With optB86b-vdW, we obtain for LiPbSeBr (#129) a ΔH$_{f}$ of -1.0 eV atom⁻¹.
Calculations on HfSiS (#129) with r2SCAN meta-GGA yield a hyperbolic window width ΔE of 0.35 eV, a chroma C* of 2, a L* value of 71, an a* value of -1, a yellowness (b*) of 2 and a lowest plasma energy E$_{p}$ over electric-field directions of 1.24 eV.
Calculations on Hf$_{2}$GaSb$_{3}$ (#115) with phonons alone in PBEsol, at 300 K yield an electron mean free path λ (300 K) of 8.6 nm.
Calculations on MgBeSi (#194) with DFT (PBEsol) yield a ΔH$_{f}$ of 0.0 eV atom⁻¹.
Calculations on YIr$_{2}$BeSi (#107) with DFT (PBEsol) yield a ΔH$_{f}$ of -0.9 eV atom⁻¹.
With r2SCAN+rVV10, we obtain for Ba$_{4}$H$_{4}$ICl$_{3}$ (#99) a ΔH$_{f}$ of -1.8 eV atom⁻¹.
Calculations on Rb$_{2}$IrInH$_{6}$ (#225) with r2SCAN+rVV10 yield a net magnetization of 0.0 μ_B/atom.
With r2SCAN meta-GGA, we obtain for MgRh$_{6}$P$_{4}$ (#187) a ΔH$_{f}$ of -0.8 eV atom⁻¹.
Calculations on Na$_{2}$Mo$_{3}$As$_{3}$ (#187) with DFT (PBEsol) yield a PBEsol orientation-averaged coefficient of linear thermal expansion α at 300 K in the full quasiharmonic approximation of 25.1 ×10⁻⁶ K⁻¹, a PBEsol thermal expansion mode cancellation ratio −α$_{neg}$/α$_{pos}$ at 300 K of 0.0 % and an adiabatic dT/dP at T = 300 K (DFT-PBEsol) of 10.3 K/GPa.
Calculations on SbF3 (Aea2) with an optimally tuned hybrid with spin-orbit coupling yield a calculated band gap of 7.9 eV. When SbF3 (Ama2) is measured, the optical gap is 4.3 eV (UV-vis-NIR absorption edge).
With r2SCAN meta-GGA, we obtain for BaCdTi2O6 (Pmc21) a net magnetization of 0.0 μ_B/atom.
With r2SCAN meta-GGA, we obtain for WNiP$_{2}$ (#194) a crystal density of 9.41 g/cm³, a signed distance to the hull of all other phases (positive above) of -49 meV per atom, a cohesive energy of the solid of 5.36 eV atom⁻¹ and a total DOS at the Fermi energy of 0.24 per eV per atom.
With r2SCAN meta-GGA, we obtain for Na$_{3}$VO$_{4}$ (trisodium orthovanadate) (#31) a piezoelectric d coefficient for hydrostatic loading of 3.4 pC/N, an algebraically smallest principal piezoelectric strain constant under a polar-axis field of -11.1 pC/N, a largest shear piezoelectric strain constant of 27.4 pC/N and a maximum thickness-shear mode (TSM) coupling k² of 21.1 %.
With HSE06, on the structure from r2SCAN, we obtain for BiGaO$_{3}$ (#161) an ε$_{∞}$ (HSE06) of 5.25.
With PBEsol against the same structure, we obtain for CaMg$_{2}$Bi$_{2}$ (#194) (compare: structure) a ΔE (PBEsol) with respect to the trial's reported lower-lying structure of 50 meV per atom.
Calculations on ScO (scandium(II) oxide) (#221) with r2SCAN meta-GGA yield a calculated band gap of 0.0 eV.
Calculations on CsNbMoO$_{6}$ (#46) with r2SCAN meta-GGA yield a r2SCAN-calculated ε$_{inf}$ of 4.98.
Calculations on Pb$_{4}$Al$_{2}$O$_{7}$ (#164) with HSE06 hybrid DFT yield a net magnetization of 0.0 μ_B/atom.
With DFT (PBEsol), we obtain for ThSbTe (#129) a ρ$_{ph}$(300 K) along the most conductive axis of 14.76 uOhm cm, a ρ$_{max}$/ρ$_{min}$ over crystal directions of 13.49, an electron-phonon resistivity at 77 K in the Ziman approximation of 4.23 uOhm cm, a temperature coefficient of resistivity (TCR) due to electron-phonon scattering at 300 K of 0.35 % per K, a Drude relaxation time at 300 K of 12.9 fs and an unscreened plasma energy ħω_p calculated with the PBEsol functional of 4.22 eV.
Calculations on Na$_{2}$PdH$_{3}$ (#71) with DFT (PBEsol) yield a logarithmic average phonon frequency ω$_{log}$ of 48.7 meV, a London penetration depth λ$_{L}$ in the clean limit of 53 nm, a superconducting coherence length in the clean limit of 662 nm, a relative width of the superconducting gap distribution on the Fermi surface of 53 % and a λ⟨ω²⟩ of 2826 meV².
With r2SCAN+rVV10, we obtain for LiSiC (#164) a calculated band gap of 0.0 eV.
Calculations on LaGaSe$_{2}$ (#166) with r2SCAN, of the electrons alone, at long wavelengths yield an optical refractive index of 2.824 and a birefringence of 0.003.
With PBEsol, Reuss's bound at 300 K, we obtain for HoHf$_{3}$TaC$_{5}$ (#160) a Reuss-averaged bulk modulus at 300 K (PBEsol) of 232 GPa.
With r2SCAN meta-GGA, we obtain for LiBrO$_{3}$ (#173) a ΔH$_{f}$ of -0.6 eV atom⁻¹. In the lab, LiBrO3 (phase not stated) shows a formation enthalpy of -82.93 kcal/mol (298 K).